[N12] rhombohedral Co3IrGeSi3 [R3]: atomic volume = 12 Å³ per atom
[BEEF-vdW] monoclinic ordered SrSe0.6S0.2Te0.2 [Cm]: atomic volume = 33 Å³ per atom
[mBEEF] K2NiF4-type barium orthostannate, uniaxial strain ∥ [001]: +1%: atomic volume = 17 Å³ per atom [lab value: unstrained Ba2SnO4 (I4/mmm): volume 16.17 Å³/atom (diffraction)]
[DFT-HSE06] trigonal W2Si3C5 [P3m1]: atomic volume = 11 Å³ per atom
[AM05] ScAuS2 [R3m]: atomic volume = 20 Å³ per atom
[DFT-PBEsol] rhombohedral Cs3PS3 [R3m], uniaxial strain ∥ [1-100]: -1.5%: atomic volume = 32 Å³ per atom
[DFT-r2SCAN] wurtzite zinc sulphide [P63mc]: atomic volume = 20 Å³ per atom [lab value: volume 19.81 Å³/atom (diffraction)]
[PET-MAD-S 1.6 (machine-learned potential)] triclinic RbScGeBr3Cl3 [P1]: atomic volume = 34 Å³ per atom
[CAM-B3LYP] monoclinic Sr3In2As4 [C2/m]: atomic volume = 31 Å³ per atom
[WC] Sc2C [P-3m1], +0.5% biaxial strain in the (0001) plane: atomic volume = 18 Å³ per atom
[DFT-PBEsol] tetragonal ordered In0.5Ga1.5PBi [P-4m2]: atomic volume = 27 Å³ per atom
[r²SCAN+rVV10] monoclinic MoSTe [Cm]: atomic volume = 22 Å³ per atom
[PET-OMAD-S (machine-learned potential)] cubic tungsten triselenide [Pm-3m], +2.4% biaxial strain parallel to (001): atomic volume = 30 Å³ per atom
[AM05] rhombohedral CsLaIn2Br6 [R3]: atomic volume = 43 Å³ per atom
[rev-vdW-DF2] cubic LuRu [Pm-3m]: atomic volume = 18 Å³ per atom [lab value: volume 18.45 Å³/atom (diffraction)]
[r²SCAN+D3(BJ)-ATM] Li2O [Fm-3m], +0.8% biaxial strain in the (110) plane: atomic volume = 8 Å³ per atom [lab value: unstrained Li2O (Fm-3m): volume 8.19 Å³/atom (diffraction)]
[DFT-r2SCAN] cubic Gd3ScC [Pm-3m]: atomic volume = 26 Å³ per atom
[HSE12s] trigonal B3AlAsSb3 [P3m1]: atomic volume = 19 Å³ per atom
[r²SCAN+D3(BJ)] hexagonal WSnS4 [P-6m2]: atomic volume = 20 Å³ per atom
[DFT-HSE06] cubic MgTiIrGa [F-43m], uniaxial strain ∥ [111]: -1%: atomic volume = 15 Å³ per atom
[DFT-HSE06] tetragonal TaPtNi2 [I4/mmm]: atomic volume = 13 Å³ per atom
[HISS] zinc-blende magnesium telluride: atomic volume = 34 Å³ per atom [lab value: MgTe (P63mc): volume 32.42 Å³/atom (diffraction)]
[DFT-PBEsol] tetragonal ordered Ca3Mg0.5Cd1.5Al [I4mm]: atomic volume = 27 Å³ per atom
[PET-OMAD-S (machine-learned potential)] monoclinic ordered KLiTe0.75Se0.25 [Pm]: atomic volume = 27 Å³ per atom
[DFT-PBEsol] cubic perovskite CsYbCl3 [Pm-3m], +2.4% uniaxial strain along [110] (remark: doubtful): atomic volume = 30 Å³ per atom
[DFT-HSE06] tetragonal SrMgAuSi2 [I-4m2]: atomic volume = 20 Å³ per atom
[HISS] Cs4K2Rb2SeS3 [Fmm2]: atomic volume = 42 Å³ per atom
[DFT-PBEsol] monoclinic VMoSiGe3 [Cm]: atomic volume = 14 Å³ per atom
[DFT-PBEsol] orthorhombic VTaP2 [Pmc21]: atomic volume = 14 Å³ per atom
[DFT-HSE06] Sr2NiAuP2 [P-6m2]: atomic volume = 22 Å³ per atom
[PET-OMat-S (machine-learned potential)] rhombohedral GeSi8C [R3m]: atomic volume = 19 Å³ per atom
[DFT-r2SCAN] ZnHgSe2 [Cm]: atomic volume = 26 Å³ per atom